{"compound": "Ag2CuRu", "space_group": "I-4m2, #119", "method": "PBEsol", "remark": "without LO-TO splitting", "highest phonon wavenumber at q = 0 (without LO–TO splitting) [cm-1]": 220}
{"compound": "RbKAuAs", "space_group": "P21/m", "method": "r²SCAN", "remark": "without LO-TO splitting", "highest phonon wavenumber at q = 0 (without LO–TO splitting) [cm-1]": 207}
{"compound": "NbOs3", "space_group": "Pm-3m, #221", "method": "PBEsol", "remark": "without LO-TO splitting", "highest phonon wavenumber at q = 0 (without LO–TO splitting) [cm-1]": 200}
{"compound": "AlInN4Sc2", "space_group": "R3m, #160", "method": "PBEsol", "remark": "without LO-TO splitting", "highest phonon wavenumber at q = 0 (without LO–TO splitting) [cm-1]": 674}
{"compound": "vanadium monosulfide", "space_group": "Pnma, #62", "method": "PET-OMAD-S (machine-learned potential)", "remark": "without LO-TO splitting", "highest phonon wavenumber at q = 0 (without LO–TO splitting) [cm-1]": 402}
{"compound": "C2InKO6", "space_group": "R-3, #148", "system": "biaxially strained by +1.6% in the (0001) plane", "method": "r²SCAN", "remark": "without LO-TO splitting", "highest phonon wavenumber at q = 0 (without LO–TO splitting) [cm-1]": 1406}
{"compound": "In4GaP2Sb3", "space_group": "R3m", "method": "PBEsol", "remark": "without LO-TO splitting", "highest phonon wavenumber at q = 0 (without LO–TO splitting) [cm-1]": 306}
{"compound": "beta-gallium(II) selenide", "system": "[1-100] axis strained uniaxially by -0.75%", "method": "PET-OMat-S+D3(BJ) (machine-learned potential)", "remark": "without LO-TO splitting", "highest phonon wavenumber at q = 0 (without LO–TO splitting) [cm-1]": 301, "lab value": "unstrained GaSe (hexagonal layered (beta), P63/mmc): highest zone-centre phonon 306.4 cm⁻¹ (single crystal, Raman scattering)"}
{"compound": "Mg2Zn2STe3", "space_group": "Pm", "method": "PET-OMat-S (machine-learned potential)", "remark": "without LO-TO splitting", "highest phonon wavenumber at q = 0 (without LO–TO splitting) [cm-1]": 301}
{"compound": "chalcopyrite copper gallium telluride", "method": "AM05", "remark": "without LO-TO splitting", "highest phonon wavenumber at q = 0 (without LO–TO splitting) [cm-1]": 209}
{"compound": "MgScCu2", "space_group": "P63/mmc", "method": "PBEsol", "remark": "without LO-TO splitting", "highest phonon wavenumber at q = 0 (without LO–TO splitting) [cm-1]": 304}
{"compound": "Cs2Al2P2S", "space_group": "C2/m", "system": "+1% biaxial strain in the (001) plane", "method": "r²SCAN", "remark": "without LO-TO splitting", "highest phonon wavenumber at q = 0 (without LO–TO splitting) [cm-1]": 427}
{"compound": "Ti4BN3", "space_group": "Pm-3m", "method": "PBEsol", "remark": "without LO-TO splitting", "highest phonon wavenumber at q = 0 (without LO–TO splitting) [cm-1]": 672}
{"compound": "CdP2", "space_group": "P63/mmc", "method": "HSE06", "remark": "without LO-TO splitting", "highest phonon wavenumber at q = 0 (without LO–TO splitting) [cm-1]": 547, "lab value": "CdP2 (P43212): highest zone-centre phonon 465.7 cm⁻¹ (single crystal, infrared reflectance)"}
{"compound": "Ca2ZnNi2", "space_group": "Immm", "method": "PET-OMat-S (machine-learned potential)", "remark": "without LO-TO splitting", "highest phonon wavenumber at q = 0 (without LO–TO splitting) [cm-1]": 229}
{"compound": "H2Li2OS", "space_group": "Pmn2_1, #31", "method": "r²SCAN", "remark": "without LO-TO splitting", "highest phonon wavenumber at q = 0 (without LO–TO splitting) [cm-1]": 3731}
{"compound": "Mg2PtZn", "space_group": "P6_3/mmc, #194", "method": "SevenNet-0 (machine-learned potential)", "remark": "without LO-TO splitting", "highest phonon wavenumber at q = 0 (without LO–TO splitting) [cm-1]": 302}
{"compound": "Co7NiTi4", "space_group": "P2/m, #10", "method": "r²SCAN", "remark": "without LO-TO splitting", "highest phonon wavenumber at q = 0 (without LO–TO splitting) [cm-1]": 389}
{"compound": "AlAs4Ga2In", "space_group": "Pmm2, #25", "system": "biaxially strained by +1.6% in the (001) plane", "method": "PET-OMAD-S (machine-learned potential)", "remark": "without LO-TO splitting", "highest phonon wavenumber at q = 0 (without LO–TO splitting) [cm-1]": 350}
{"compound": "Al2Ga2P3Sb", "space_group": "R3m, #160", "system": "+2.25% shear, axes [0001] and [1-100]", "method": "r²SCAN", "remark": "without LO-TO splitting", "highest phonon wavenumber at q = 0 (without LO–TO splitting) [cm-1]": 448}
{"compound": "TlMgGaCl6", "space_group": "P312", "method": "PET-OMat-S (machine-learned potential)", "remark": "without LO-TO splitting", "highest phonon wavenumber at q = 0 (without LO–TO splitting) [cm-1]": 292}
{"compound": "Fe7Ga", "space_group": "I4/mmm, #139", "system": "biaxially strained by +3% in the (110) plane", "method": "r²SCAN", "remark": "without LO-TO splitting", "highest phonon wavenumber at q = 0 (without LO–TO splitting) [cm-1]": 299}
{"compound": "HfPtS4", "space_group": "P-3m1, #164", "system": "biaxially strained by +2% in the (0001) plane", "method": "SevenNet-0+D3(BJ) (machine-learned potential)", "remark": "without LO-TO splitting", "highest phonon wavenumber at q = 0 (without LO–TO splitting) [cm-1]": 339}
{"compound": "La3SnO", "space_group": "Pm-3m", "method": "SevenNet-l3i5 (machine-learned potential)", "remark": "without LO-TO splitting", "highest phonon wavenumber at q = 0 (without LO–TO splitting) [cm-1]": 249}
{"compound": "P3Y2Zr", "space_group": "I4/mmm, #139", "system": "biaxially strained by +1% in the (001) plane", "method": "PBEsol", "remark": "without LO-TO splitting", "highest phonon wavenumber at q = 0 (without LO–TO splitting) [cm-1]": 341}
{"compound": "Al3GaP3Sb", "space_group": "Cm, #8", "system": "pressure: 2 GPa", "method": "PBEsol", "remark": "without LO-TO splitting", "highest phonon wavenumber at q = 0 (without LO–TO splitting) [cm-1]": 435}
{"compound": "STO", "space_group": "R-3, #148", "system": "biaxially strained by +1.5% in the (10-10) plane", "method": "PBEsol", "remark": "without LO-TO splitting", "highest phonon wavenumber at q = 0 (without LO–TO splitting) [cm-1]": 681, "lab value": "unstrained SrTiO3 (cubic perovskite, Pm-3m): highest zone-centre phonon 544 cm⁻¹ (single crystal, 300 K, infrared ellipsometry)"}
{"compound": "AgGa2Pt2", "space_group": "P-3m1, #164", "method": "HISS", "remark": "without LO-TO splitting", "highest phonon wavenumber at q = 0 (without LO–TO splitting) [cm-1]": 215}
{"compound": "W3VSi2C6", "space_group": "P3m1", "system": "at 10 GPa", "method": "PET-MAD-S 1.6 (machine-learned potential)", "remark": "without LO-TO splitting", "highest phonon wavenumber at q = 0 (without LO–TO splitting) [cm-1]": 856}
{"compound": "AsNaO5Zr", "space_group": "C2/c, #15", "method": "r²SCAN", "remark": "without LO-TO splitting", "highest phonon wavenumber at q = 0 (without LO–TO splitting) [cm-1]": 920}
{"compound": "AlInZr2", "space_group": "P4/mmm, #123", "method": "PET-OMAD-S (machine-learned potential)", "remark": "without LO-TO splitting", "highest phonon wavenumber at q = 0 (without LO–TO splitting) [cm-1]": 320}
{"compound": "IrRh3", "space_group": "Pm-3m, #221", "system": "[001] axis strained uniaxially by -1.5%", "method": "PBEsol", "remark": "without LO-TO splitting", "highest phonon wavenumber at q = 0 (without LO–TO splitting) [cm-1]": 241}